First-principles data

* Mo2IrCo2Pt3 (Pmm2): vdW-DF-C09 (remark: doubtful: it includes the strain energy of another functional's geometry) ΔHf -0.2 eV atom⁻¹
* NiAg₅ (Cmmm): PET-OMat-S (machine-learned potential) (remark: without LO-TO splitting) highest phonon wavenumber at q = 0 (without LO–TO splitting) 176 cm-1
* ZrTiO4 (Pmmm), +2.4% uniaxial strain along [010]: DFT-r2SCAN orientationally averaged effective hole mass (harmonic average) 2.514 mₑ, E_strained − E_unstrained 7.626 meV per atom, applied uniaxial stress (σ > 0 for tension) 8.870 GPa
* GaB4P5 (R3m): DFT-HSE06 (remark: doubtful) calculated band gap 0.2 eV
* Cr₈Ir (I4/mmm), +3% uniaxial strain along [001], other dimensions held: DFT-PBEsol density of states N(E) averaged over approximately EF ± 0.2 eV 1.081 states/eV per atom, E_strained − E_unstrained 15.20 meV per atom, applied uniaxial stress (σ > 0 for tension) 13.53 GPa
* GaAlBSb₃ (Cm): PBE0 calculated band gap 1.2 eV
* ordered Ge₀.₅Sn₂.₅C (Pm): DFT-HSE06 calculated band gap 0.0 eV
* NiAs-type VS, at 10 GPa: DFT-PBEsol V/N 12 Å3/atom; vs measured: VS (P63/mmc) at ambient pressure: volume = 14.21 Å³/atom (diffraction)